Within HSE06, the magnesium zinc telluride MgZn$_{2}$Te$_{3}$ in Cc, monoclinic is found to have a V/N of 30.6 Å³ per atom. the hafnium nickel antimonide Hf$_{6}$NiSb$_{2}$ in P$\bar{6}$2m, hexagonal was studied in r²SCAN, where its V/N equals 20.4 Å³ per atom. B$_{2}$GeO$_{6}$Sr in R$\bar{3}$, rhombohedral was studied in HSE06, where its V/N equals 10.8 Å³ per atom. Within r²SCAN, As$_{5}$K$_{2}$NdO$_{15}$ in Cc, monoclinic is found to have a V/N of 15.6 Å³ per atom. Within r²SCAN, the Ho-Pt-Cu compound Ho$_{4}$PtCu$_{3}$ in Im$\bar{3}$m, cubic is found to have a V/N of 20.1 Å³ per atom. Within r2SCAN+rVV10, Sc4GeTe3 in R-3m is found to have a V/N of 24.2 Å³ per atom. manganese(II) metaphosphate in C2/c, monoclinic was studied in r2SCAN+U, where its V/N equals 12.1 Å³ per atom. Within r2SCANh, the strontium gallium oxide Sr$_{2}$Ga$_{2}$O$_{5}$ in Pbca, orthorhombic is found to have a V/N of 14.2 Å³ per atom. Within r²SCAN, Ba2Hf7O16 in R-3 is found to have a V/N of 12.9 Å³ per atom. the strontium tantalum oxide SrTa$_{4}$O$_{11}$ in P6$_{3}$22, hexagonal was studied in r²SCAN, where its V/N equals 13.1 Å³ per atom. Experimentally, it has a volume of 13.05 Å³/atom (295 K, diffraction). Within r²SCAN, the thorium manganese germanide ThMn$_{2}$Ge$_{2}$ in I4/mmm, tetragonal is found to have a V/N of 18.9 Å³ per atom. Within r2SCAN+rVV10, hafnium molybdate in P$\bar{3}$m1, trigonal is found to have a V/N of 15.3 Å³ per atom. Within r2SCAN+rVV10, SrSn3Se4 in Pm is found to have a V/N of 27.7 Å³ per atom. the yttrium iridium germanide Y$_{4}$Ir$_{7}$Ge$_{6}$ in Im$\bar{3}$m, cubic was studied in r²SCAN, where its V/N equals 17.2 Å³ per atom. Within r²SCAN, the cesium dysprosium beryllium telluride CsDyBeTe$_{3}$ in Cmcm, orthorhombic is found to have a V/N of 35.7 Å³ per atom. Within r2SCAN+rVV10, the potassium silver zirconium telluride KAgZrTe$_{3}$ in Cmcm, orthorhombic is found to have a V/N of 30.0 Å³ per atom.